First-principles data

Crystal	Symmetry	System	Method	Remark	Result	experiment
SrHfSnS4	Pnma	carriers: electrons	HSE06 with spin-orbit coupling where it matters, at 300 K	-	electron density-of-states effective mass (HSE06) 1.24 m_e	-
HfSeS	R3m	-	MPB, on r²SCAN with the gap of HSE06	the shortest wavelength that was tried	minimum wavelength for anomalous GVD in a waveguide 1290 nm	-
Ba2CuWO6	C2/m	-	r²SCAN+U	-	calculated electronic band gap 1.94 eV	-
IrPd2PtCu4As	Amm2	-	r²SCAN+rVV10	-	formation energy from the elements -0.09 eV/atom	-
half-Heusler ScNiBi	-	-	r2SCAN	-	elastic shear modulus 61 GPa; Young's modulus of elasticity 152 GPa	-
SiC	Pnma	start: r²SCAN, carriers: holes	G₀W₀@r²SCAN, with spin-orbit coupling where it matters, averaged at 300 K, over all directions	-	⟨mh*⟩ (G₀W₀) 0.78 m_e	SiC (α, P63mc): hole mass 1 m_e (weighted average)
HfTa3B8	P6/mmm	-	r2SCAN	-	elastic shear modulus 222 GPa; Young's modulus of elasticity 535 GPa	-
orthorhombic Sb2Se3	Pnma	-	rev-vdW-DF2	-	atomic volume 27.6 Å3/atom	volume 27.09 Å³/atom (diffraction)
CaAl2Si2O8	P-3c1	-	r2SCAN	-	calculated electronic band gap 5.51 eV	-
Ti2NbC2N	Immm	spin-orbit: if heavy	r2SCAN	-	logarithmic average phonon frequency ω_log 37.4 meV; clean-limit λL (r2SCAN, SOC-corrected where applicable) 40 nm; intrinsic coherence length ξ0 (r²SCAN, SOC-corrected where applicable) 227 nm; spread of the SC gap Δ(k) over the FS (r2SCAN, incl. any SOC correction) 64 %; λ × mean-squared phonon energy from r2SCAN (SOC correction included, if any) 1149 meV²	-
Cu7Co6ScO14	R-3	-	r²SCAN+U	-	formation energy from the elements -1.27 eV/atom	-
CuZn4O5	I-4	-	r²SCAN+U	-	ρ 5.78 g/cc; energy above the lowest-energy combination of other phases 75 meV per atom	-
HfZrNbTe2	I4mm	spin-orbit: if heavy	Eliashberg theory (on r²SCAN's linear response, with PBEsol's spin-orbit correction)	-	Tc (iso. Eliashberg, r2SCAN, incl. any SOC correction) 0.3 K; superconducting transition temperature from anisotropic Eliashberg theory in r2SCAN, including any correction for spin-orbit coupling 0.4 K; r2SCAN electron-phonon coupling constant λ including any spin-orbit correction 0.41; Allen-Dynes logarithmic average frequency ωln (r2SCAN, any SOC correction included) 14.0 meV; Sommerfeld constant from r2SCAN with any spin-orbit coupling correction included 8.05 mJ/(mol K²); clean-limit λL (r2SCAN, SOC-corrected where applicable) 73 nm	-
Nb5O8F7	C2/m	-	r²SCAN+rVV10	the magnetic order is undecided	maximum atomic magnetic moment μ_max 0.07 μ_B; magnetisation μ0M 0.00 T; unsigned degree of spin polarisation at EF 2 %; E(lowest non-FM order) − E(FM) 1 meV per magnetic atom	-
BeZnGe2As4	I-42m	-	r2SCAN	-	ρ 5.12 g/cc; energy above the lowest-energy combination of other phases 15 meV per atom; cohesive energy Ec 3.29 eV/atom	-
CsCl-type IrAl	-	spin-orbit: if heavy	Ziman's formula (on r²SCAN's electron-phonon coupling, with PBEsol's spin-orbit correction)	-	phonon-limited TCR at 300 K (r2SCAN, including any SOC correction) 0.381 % per K	-
MgCuSb	I-4c2	-	r2SCAN	-	total magnetic moment per atom 0.00 μ_B/atom	-
RhSbSe	Pca2_1	-	r2SCAN	-	bulk modulus B 123 GPa	-
LiSrCuSiS4	Pc	-	r²SCAN, of the electrons alone, at long wavelengths	-	refractive index anisotropy (Δn) 0.030; optical refractive index 2.229	-
alpha-Hg2MoO4	C2/c	-	HSE06	-	atomic volume 16.9 Å3/atom	-
CaMg2	Fd-3m	-	r2SCAN	-	minimum over directions of the phonon-limited resistivity ρ at 300 K (r2SCAN, with SOC correction if any) 9.31 μΩ-cm; phonon-limited mass resistivity at 300 K 16.2 μΩ cm g/cm³	-
La2MgO4	Pbcm	-	r2SCAN	-	elastic shear modulus 64 GPa; Young's modulus of elasticity 161 GPa	-
Y2S3	Pbcn	-	r²SCAN+rVV10	-	atomic volume 24.2 Å3/atom	Y2S3 (P21/m): volume 23.57 Å³/atom (293 K, diffraction)
Zn3BeS4	P-4m2	-	r2SCAN	-	ρ 3.80 g/cc; energy above the lowest-energy combination of other phases 26 meV per atom; cohesive energy Ec 3.52 eV/atom	-
Hf8C5	R-3m	-	r2SCAN	-	bulk modulus B 178 GPa	-
Sc4BiS2	Cmcm	-	r2SCAN	-	total magnetic moment per atom 0.00 μ_B/atom	-
Ti4ZnSi2B4	Cmmm	-	r2SCAN	-	atomic volume 11.3 Å3/atom	-
WO3	P6_3/m	-	r²SCAN+U	-	calculated minimum direct band gap 3.93 eV	WO3 (P21/c): smallest direct gap 3.5 eV (direct optical gap, photoelectrochemical)
Ti2MoC3	P6_3/mmc	(20-21) surface plane	r2SCAN	-	specific surface energy 2.79 J/m²	-
CaTe2	Pa-3	-	HSE06	-	calculated electronic band gap 2.59 eV	-
Ni3CuP8	C2/m	-	r2SCAN	-	formation energy from the elements -0.29 eV/atom	-
La2YMg2	R-3m	spin-orbit: if heavy	linear response in r²SCAN	-	dimensionless e-ph coupling constant 0.51	-